rhombohedral GaAlO3 (No. 161) by HSE06@PBE => calculated widest band gap in the vicinity of the Fermi level 5.686 eV, calculated energy of the lowest unoccupied state relative to the highest occupied state 5.686 eV [measured: GaAlO3 (alloy, R-3c): band gap 6.45 eV (film, XPS energy-loss onset)]
monoclinic In3Al2P2As3 (No. 8), neutral Al antisite on the In site (next to 4 As), simulation box of 30 atoms by MS2 => calculated widest band gap in the vicinity of the Fermi level 0.829 eV, calculated energy of the lowest unoccupied state relative to the highest occupied state 0.829 eV
orthorhombic ordered Ge0.25Si0.75O2 (No. 65), Si-site B (site 1 of 2), 1 in every 6 substituted by PBEsol => calculated widest band gap in the vicinity of the Fermi level 3.754 eV, calculated energy of the lowest unoccupied state relative to the highest occupied state 0.000 eV
tetragonal PbTiO3 (No. 99), biaxially strained by +0.5% in the (001) plane by HSE06 => calculated widest band gap in the vicinity of the Fermi level 3.222 eV, calculated energy of the lowest unoccupied state relative to the highest occupied state 3.222 eV
triclinic ordered Ge0.4Si0.6 (No. 2), Ge-site As (next to 2 Ge and 2 Si), 1 in every 16 substituted by r²SCAN (remark: doubtful: the k-points may have missed a band edge, or a crossing of bands) => calculated widest band gap in the vicinity of the Fermi level 0.734 eV
cubic Zr3N4 (No. 227), Zr-site Al (4-fold site), 16.7% Al doping by HSEsol => calculated widest band gap in the vicinity of the Fermi level 1.649 eV, calculated energy of the lowest unoccupied state relative to the highest occupied state 0.000 eV, total spin magnetic moment of the cell 1 μB, maximum site-projected spin moment 0.124 μB [measured: undoped Zr3N4 (cubic Th3P4 type, I-43d): band gap 1.6 eV (direct; spectroscopy combined with theory, soft X-ray spectroscopy)]
monoclinic ordered Ge1.5Si1.5N4 (No. 6), neutral Si vacancy (site 3 of 3), simulation box of 28 atoms by HSE06 (remark: doubtful) => calculated widest band gap in the vicinity of the Fermi level 2.142 eV, calculated energy of the lowest unoccupied state relative to the highest occupied state 0.000 eV, total spin magnetic moment of the cell 2 μB, maximum site-projected spin moment 0.689 μB
trigonal SnSSe (No. 164), Se-site I, 1 in every 8 substituted by PBE+D3(BJ) => calculated widest band gap in the vicinity of the Fermi level 0.710 eV, calculated energy of the lowest unoccupied state relative to the highest occupied state 0.000 eV [measured: SnSSe (alloy, P-3m1): band gap 1.59 eV (nanostructure, diffuse reflectance)]